Simulation summary

Task: estimate the r2SCAN result for HfTaN in Pmn21 (Pmn21 order with 50% unlike pairs).
Answer: volume 14 Å³ per atom

Q: What does PBEsol give for Ti3W3SiGe2 in P-62m, No. 189?
A: The volume is 15 Å³ per atom.

Task: estimate the PET-MAD-S 1.6 (machine-learned potential) result for BaO2 in Pnma (at 4.5 GPa).
Answer: volume 16 Å³ per atom
In the lab, BaO2 (I4/mmm) at ambient pressure shows a volume of 16.52 Å³/atom (diffraction).

Q: What does r2SCAN give for CsCl-type CsBr in Pm-3m, No. 221 (at 4 GPa)?
A: The volume is 34 Å³ per atom.

Task: estimate the rev-vdW-DF2 result for GeO in P4/nmm.
Answer: volume 14 Å³ per atom

Task: estimate the CHGNet 0.3.0 (machine-learned potential) result for MnN in P6_3mc, No. 186.
Answer: volume 10 Å³ per atom

Q: What does r2SCAN give for Hf2TiC3 in I4/mmm, No. 139?
A: The volume is 12 Å³ per atom.

Task: estimate the PET-OMat-S (machine-learned potential) result for MgCdPCl in Pmm2.
Answer: volume 27 Å³ per atom

Q: What does PBEsol give for LiC in Immm (-1.2% biaxial strain in the (001) plane)?
A: The volume is 11 Å³ per atom.
In experiments on unstrained LiC (Immm), the volume is 11.99 Å³/atom (diffraction).

Q: What does PBE give for vacancy-ordered double perovskite Cs2WCl6?
A: The volume is 33 Å³ per atom.
Measurements on it find a volume of 29.87 Å³/atom (293 K, diffraction).

Task: estimate the LDA result for CdHgTe2 in P3m1, No. 156.
Answer: volume 34 Å³ per atom

Q: What does optB88-vdW give for TiNb2N3 in P-3m1, No. 164?
A: The volume is 10 Å³ per atom.

Q: What does SevenNet-l3i5 (machine-learned potential) give for rock-salt InSb (+1% biaxial strain in the (001) plane)?
A: The volume is 29 Å³ per atom.
In the lab, unstrained InSb (F-43m) shows a volume of 33.85 Å³/atom (diffraction).

Task: estimate the LDA result for FePdAs2Se2 in P21 (at 10 GPa).
Answer: volume 16 Å³ per atom

Q: What does PW91 give for HgZn2Sn3P6 in P-4m2, No. 115 (-1% biaxial strain in the (110) plane)?
A: The volume is 24 Å³ per atom.

Q: What does PW91 give for Ba2LaTaO6 in R-3, No. 148?
A: The volume is 16 Å³ per atom.

Task: estimate the r2SCAN result for ScGaN2 in R-3m, No. 166.
Answer: volume 10 Å³ per atom

Task: estimate the AM05 result for cubic SrF2 in Fm-3m.
Answer: volume 16 Å³ per atom
Experimentally, it has a volume of 15.54 Å³/atom (diffraction).

Q: What does PBE give for Co3O4 in Fd-3m, No. 227?
A: The volume is 9 Å³ per atom.
In the lab, it shows a volume of 9.43 Å³/atom (301 K, diffraction).

Task: estimate the PBEsol result for Co3Pd3In2Sn2 in Pmm2.
Answer: volume 17 Å³ per atom

Q: What does rev-vdW-DF2 give for WTiMo2S8 in Pmm2?
A: The volume is 18 Å³ per atom.

Q: What does PET-OMAD-S (machine-learned potential) give for Ga3AlN4 in P-43m, No. 215 (-1% uniaxial strain along [111])?
A: The volume is 11 Å³ per atom.

Q: What does PBE+D3(BJ) give for SC16 GaAs?
A: The volume is 21 Å³ per atom.
As measured, GaAs (F-43m) has a volume of 22.59 Å³/atom (diffraction).

Q: What does PET-OMat-S (machine-learned potential) give for AuTe2Cl in Cmcm, No. 63 (at 1.5 GPa)?
A: The volume is 27 Å³ per atom.
Measurements on AuTe2Cl (Cmcm) at ambient pressure find a volume of 26.16 Å³/atom (diffraction).